Computed values

[HSE06 hybrid DFT] C2H3ClOS (#62): computed least direct gap = 5.09 eV, computed band gap with spin-orbit coupling = 5.09 eV
[HSE06 hybrid DFT] GaKP2S7 (#5): computed least direct gap = 3.12 eV, computed band gap with spin-orbit coupling = 3.10 eV
[HSE06 hybrid DFT] C10H11NO4S (P-1): computed least direct gap = 3.16 eV, computed band gap with spin-orbit coupling = 3.09 eV
[HSE06 hybrid DFT] CsRhPbH6 (P3m1): computed least direct gap = 3.03 eV, computed band gap with spin-orbit coupling = 2.67 eV, computed least direct gap with spin-orbit coupling = 2.93 eV
[HSE06 hybrid DFT] MnBiNaCl6 (#163): computed least direct gap = 4.70 eV, computed band gap with spin-orbit coupling = 3.79 eV
[HSE06 hybrid DFT] BiZnBa2As (#11): computed least direct gap = 0.73 eV, computed band gap with spin-orbit coupling = 0.54 eV, computed least direct gap with spin-orbit coupling = 0.54 eV
[HSE06 hybrid DFT] CsRb3Tl2Br6 (C2/m): computed least direct gap = 4.55 eV, computed band gap with spin-orbit coupling = 4.29 eV, computed least direct gap with spin-orbit coupling = 4.29 eV
[HSE06 hybrid DFT] FrAmF6 (R-3): computed least direct gap = 3.87 eV
[r2SCAN meta-GGA] Mg2Mn3VS8 (C2/m): computed least direct gap = 0.21 eV
[HSE06 hybrid DFT] UNaO2F2 (#14): computed least direct gap = 3.93 eV
[HSE06 hybrid DFT] MgN2H6I2 (#12): computed least direct gap = 4.84 eV, computed band gap with spin-orbit coupling = 4.62 eV, computed least direct gap with spin-orbit coupling = 4.62 eV
[r2SCAN+rVV10] AgHoSrTe3 (#11) (remark: 4f levels left out): computed least direct gap = 0.95 eV, computed band gap with spin-orbit coupling = 0.70 eV, computed least direct gap with spin-orbit coupling = 0.79 eV
[HSE06 hybrid DFT] SrN2Br2 (C2/m): computed least direct gap = 6.41 eV, computed band gap with spin-orbit coupling = 6.26 eV
[HSE06 hybrid DFT] Pu3CrCs2O12 (#166): computed least direct gap = 1.90 eV
[HSE06 hybrid DFT] UCs2TeI5 (#107): computed least direct gap = 1.27 eV
[HSE06 hybrid DFT] RuPS (#4): computed least direct gap = 2.17 eV, computed band gap with spin-orbit coupling = 1.78 eV
[HSE06 hybrid DFT] In4HgBr4 (#12): computed least direct gap = 1.61 eV, computed band gap with spin-orbit coupling = 1.53 eV, computed least direct gap with spin-orbit coupling = 1.57 eV
[HSE06 hybrid DFT] InScS3 (#11): computed least direct gap = 2.81 eV, computed band gap with spin-orbit coupling = 2.75 eV
[r2SCAN+rVV10] ScIBr3 (P-1): computed least direct gap = 1.44 eV, computed band gap with spin-orbit coupling = 1.23 eV
[HSE06 hybrid DFT] RaGd2PdO5 (P4/mbm): computed least direct gap = 3.96 eV, computed band gap with spin-orbit coupling = 3.84 eV
[r2SCAN meta-GGA] RbGe (P-43n): computed least direct gap = 1.42 eV
[HSE06 hybrid DFT] RbK2GdTa2O8 (P-3m1): computed least direct gap = 5.84 eV, computed band gap with spin-orbit coupling = 5.76 eV
[HSE06 hybrid DFT] MgHgTe2 (P3m1): computed least direct gap = 1.03 eV, computed band gap with spin-orbit coupling = 0.74 eV, computed least direct gap with spin-orbit coupling = 0.74 eV
[HSE06 hybrid DFT] IrPrLi2H8 (#164) (remark: 4f levels left out): computed least direct gap = 2.91 eV, computed band gap with spin-orbit coupling = 2.58 eV, computed least direct gap with spin-orbit coupling = 2.81 eV
[HSE06 hybrid DFT] Ag2PdF4 (I4/mmm): computed least direct gap = 3.64 eV, computed band gap with spin-orbit coupling = 3.24 eV
[HSE06 hybrid DFT] CdMg2Rb3F9 (#164): computed least direct gap = 7.76 eV, computed band gap with spin-orbit coupling = 7.67 eV
[HSE06 hybrid DFT] Th2CeN4 (#55): computed least direct gap = 2.51 eV, computed band gap with spin-orbit coupling = 1.72 eV, computed least direct gap with spin-orbit coupling = 2.47 eV
[HSE06 hybrid DFT] VSF3 (P21/c): computed least direct gap = 2.09 eV
[HSE06 hybrid DFT] VAlAc2O6 (#12): computed least direct gap = 2.69 eV, computed band gap with spin-orbit coupling = 2.69 eV
[r2SCAN+rVV10] C6ON4 (#14): computed least direct gap = 4.74 eV
[HSE06 hybrid DFT] rhombohedral neodymium oxyfluoride (#166) (remark: 4f levels left out): computed least direct gap = 6.03 eV
[HSE06 hybrid DFT] tellurium dioxide (#2): computed least direct gap = 3.88 eV, computed band gap with spin-orbit coupling = 3.76 eV, computed least direct gap with spin-orbit coupling = 3.84 eV; vs experimental value: TeO2 (P43212): band gap = 3.69 eV (powder, 295 K, diffuse reflectance); TeO2 (alpha-TeO2 (paratellurite), P41212): smallest direct gap = 3.79 eV (powder, diffuse reflectance spectroscopy)